First-principles data

crystal  symmetry  theory  remark  result  experiment
wurtzite InSb  P63mc  LDA  doubtful  shear modulus (Hill average) 20.03 GPa; Young's modulus (Hill average) 52.55 GPa; elastic constant C11 74.54 GPa; elastic constant C12 38.20 GPa; elastic constant C13 25.21 GPa; elastic constant C33 91.97 GPa  InSb (F-43m): shear modulus = 22.1 GPa (isotropic average of measured elastic constants); InSb (zincblende, F-43m): Young's modulus = 61.9 GPa (isotropic polycrystal average)
Y2ScGaN4  R3m  PBEsol  -  shear modulus (Hill average) 80.51 GPa; Young's modulus (Hill average) 211.1 GPa; elastic constant C11 323.9 GPa; elastic constant C12 138.7 GPa; elastic constant C13 97.92 GPa  -